Computed values

Crystal & Symmetry & Case & Functional & Remark & Result & lab value \\
\hline
YScInN₃ (yttrium scandium indium nitride) & - & (010)-oriented film, about 7 Å thick, orientation given in the ordered crystal's axes, with bismuth in place of the outermost yttrium & LDA & - & ionization potential 4.04 eV & - \\
Pb₃STe₂ (10-10) & P-3m1 & film thickness 7.8 Å & GGA-PBEsol & - & electron affinity 4.14 eV & - \\
In₄TeSe₂S & P3m1 & N_S center, sublattice concentration 1/4 & LDA & doubtful: the moment doesn't fit the electron count, so bands are partly filled on this k-mesh & calculated gap between filled and empty levels 0.000 eV & - \\
eta-Sn₄Au (001) & Ccce & film thickness 13.0 Å & GGA-PBE & doubtful: it includes the strain energy of another functional's geometry & surface energy 0.43 J/m² & - \\
L12 Pt₃Mn & - & - & GGA-PBEsol & - & density of states within about 0.4 eV of the Fermi level 0.829 states/eV per atom; spin polarisation near the Fermi level 30.28 %; largest spin moment on one atom 3.768 μB & ordered moment 3.6 μB (for Mn, 77 K, neutron diffraction with magnetization) \\
TiTaNb₂C₂ (titanium tantalum niobium carbide) & P3m1 & - & GGA-PBEsol & - & lattice constant a 3.084 Å; lattice constant c 9.820 Å & - \\
beta-Si3N4 & P63/m & (0001) surface, 4.4 Å film & GGA-PBEsol & - & electron affinity 4.64 eV & Si3N4 (amorphous): electron affinity 2 eV \\
Ti3MoSi2C6 & C2 & - & r²SCAN & - & lattice constant a 10.24 Å; lattice constant b 4.576 Å; lattice constant c 6.549 Å; density 4.190 g/cm³; mean distance to the nearest neighbour 1.943 Å; β of the conventional cell 108.3 ° & - \\
MgLa₄OS₆ & P6₃mc & neutral V_S center (3-fold site), 24-atom supercell, elemental reference states & r²SCAN & - & defect formation energy 4.57 eV & - \\
bcc iron (111) & - & film thickness 4.9 Å & GGA-PBE & - & surface energy 2.75 J/m² & Fe (Im-3m): mean surface energy 1.95 J/m² (in ultra high vacuum or helium) \\
zinc telluride & - & (10-10)-oriented film, thickness ≈ 7 Å & HSE06@PBE & - & electron affinity 3.04 eV & - \\
NaLiGaH₂ (sodium lithium gallium hydride) & I4mm & Zn_Ga center, sublattice concentration 1/5 & GGA-PBE & - & lattice constant a 2.993 Å; lattice constant c 14.52 Å; change in volume per atom -0.335 % & - \\